Calculated properties

In the lab, MoS2 (2H monolayer, P63/mmc) shows an ionisation energy of 6.02 eV (monolayer, UPS).
Q: What does DFT-LDA give for a two-dimensional structure of 3R-MoS2 (space group R3m, No. 160) (4L) (remark: doubtful)?
A: The VBM depth below vacuum is 5.54 eV.